Al$_{3}$GaTeSe$_{3}$ [Cm] by PBE+D3(BJ) => hole mass (harmonic mean over directions) 0.360 m_e, shear modulus (Hill average) 17.40 GPa, Young's modulus (Hill average) 43.48 GPa, highest zone-centre vibration of the computed cell 444.7 cm⁻¹
3R-tungsten disulfide, two-dimensional structure, 2 layers by DFT (PBE) (remark: doubtful) => ionization energy 5.06 eV; vs experimental value: WS2 (R3m): ionisation energy = 5.74 eV (film, 1 layer)
rock-salt yttrium nitride, (001) slab, 22.1 Å film by PW91 (remark: doubtful: it includes the strain energy of another functional's geometry) => surface energy 0.99 J/m²
La$_{3}$Ti$_{2}$AlO$_{9}$ [P$\bar{3}$m1] by DFT (PBEsol) (remark: doubtful: it includes the strain energy of another functional's geometry) => energy of mixing from LaAlO3 and LaTiO3 in the Pm-3m structure 26.61 meV/atom
Ag$_{2}$TiWO$_{6}$ [R3] by DFT (PBEsol) => volume 11.4 Å³ per atom
Au$_{6}$CdZrSe$_{3}$S$_{3}$ [R3] by DFT (PBEsol) (remark: doubtful: the gap is so narrow that the bands may be inverted) => electron effective mass 0.25 electron masses
NiFe, thin (110)-oriented layer, about 9 Å thick ({100} on the underlying cubic axes) by DFT (PBEsol) => work function 4.67 eV
Pd$_{6}$Si$_{2}$Ge [P$\bar{6}$] by r2SCAN meta-GGA (remark: doubtful: it includes the strain energy of another functional's geometry) => formation energy -0.64 eV per atom
ZrTiSi$_{4}$ [F222], neutral boron interstitial, 36-atom cell by PW91 => density of states within about 0.4 eV of the Fermi level 0.288 states/eV per atom
lithium metagermanate (Li$_{2}$GeO$_{3}$) [Cmc2$_{1}$], (100) slab, 9.7 Å film by LAK => ionization energy 6.56 eV
Sn$_{3}$SiGe$_{4}$ [P3m1], silicon-site manganese, 1 in 4 by r²SCAN+rVV10 => density of states within about 0.4 eV of the Fermi level 0.132 states/eV per atom, spin polarisation near the Fermi level 34.08 %, net spin moment of the cell 3.364 μB, largest spin moment on one atom 3.716 μB
Ge3Si3N8 [P31c], Al substituting for Si, 1 in 6 by PET-OMat-S (machine-learned potential) => substitution energy 0.81 eV
Zr$_{3}$CN$_{2}$ [P2$_{1}$/m] by DFT (PBEsol) => volume 12.1 Å³ per atom
rock-salt cesium chloride, (001) slab, 3.5 Å film by r2SCAN meta-GGA => surface energy 0.12 J/m²
hcp Co [P63/mmc] by EAM (force field) => volume 11.1 Å³ per atom; vs experimental value: volume = 11.07 Å³/atom (diffraction)
PtBiTe [P2$_{1}$3], tellurium-site selenium, 1 in 8 by r2SCAN meta-GGA => substitution energy 0.04 eV